Within vdW-DF2, CuBr2 (space group P-3m1) is found to have a magnetic moment per atom of 0.33 μB per atom.
As measured, Fe (Im-3m) has a volume of 11.77 Å³/atom (300 K, diffraction). Within PET-OMat-S (machine-learned potential), cubic Fe (iron) (space group Fm-3m, #225) is found to have an average volume per atom of 10.3 Å^3/atom.
Within PET-OMat-S (machine-learned potential), CuPt-ordered InGaSb2 (space group R3m) (-1% uniaxial strain along [11-20]) is found to have an average volume per atom of 33.2 Å^3/atom.
When unstrained N6 Ta5 (P63/mcm) is measured, the volume is 10.92 Å³/atom (diffraction). Within PET-OMAD-S (machine-learned potential), hexagonal N6 Ta5 (space group P63/mcm, #193) (under uniaxial strain of +0.5% in the [11-20] direction) is found to have an average volume per atom of 10.9 Å^3/atom.
thortveitite-type indium germanate was studied in PBE, where its electron effective mass m* equals 0.23 m₀.
Within r²SCAN, CoNi3Si8 (space group P4/mmm) is found to have a density of electronic states g(E) within roughly 0.4 eV on either side of the Fermi level of 0.166 states/eV per atom.
Within PBE+D3(BJ), trigonal Mo1 Re1 S3 Se1 (space group P3m1, #156) (under uniaxial strain of +1.5% in the [1-100] direction) is found to have an avg. transverse strain εT of -0.337 %.
trigonal Bi1 Ge1 Sb3 Te7 (space group P3m1, #156) ((0001) in-plane biaxial strain of -1.2%) was studied in rev-vdW-DF2, where its unit-cell parameter a equals 4.274 Å, its lattice parameter c equals 24.05 Å, its D_calc equals 6.725 g/cm^3, its mean nearest-neighbour distance equals 3.031 Å, its minimum distance from Ge to its nearest neighbors equals 2.991 Å and its longest center-to-vertex distance in the Ge coordination polyhedron equals 2.994 Å.
Experiment gives unstrained AlCu (C2/m) a volume of 14.03 Å³/atom (diffraction). Within LDA, η2-AlCu (space group C2/m) (+1.2% uniaxial strain along [001]) is found to have an average volume per atom of 13.3 Å^3/atom.
B13C2 (space group R-3m) (-0.75% biaxial strain in the (10-10) plane) was studied in r2SCAN+rVV10, where its calculated energy gap equals 0.00 eV.
Within revPBE, Sr2HfSnO6 (space group Fm-3m) is found to have a heat of formation of -2.63 eV atom⁻¹.
Within PBE, MgZn7O8 (space group Pm) (+1.6% biaxial strain in the (010) plane, other dimensions held) is found to have a calculated smallest direct gap of 0.896 eV.
monoclinic C1 Ge2 Si2 Ta1 (space group Cm, #8) was studied in r²SCAN (remark: doubtful), where its density of electronic states g(E) within roughly 0.2 eV on either side of the Fermi level equals 0.407 states/eV per atom.
Within r²SCAN, hexagonal Mo1 S1 Te1 (space group P63mc, #186) (remark: doubtful: it includes the strain energy of another functional's geometry) is found to have a heat of formation of -0.59 eV atom⁻¹.
tetragonal Hf1 O8 Zr3 (space group P-4m2, #115) was studied in SevenNet-0+D3(BJ) (machine-learned potential), where its average volume per atom equals 11.4 Å^3/atom.
Within rSCAN, rhombohedral Ga2 I1 P1 (space group R3m, #160) (remark: doubtful: it includes the strain energy of another functional's geometry) is found to have a heat of formation of -0.22 eV atom⁻¹.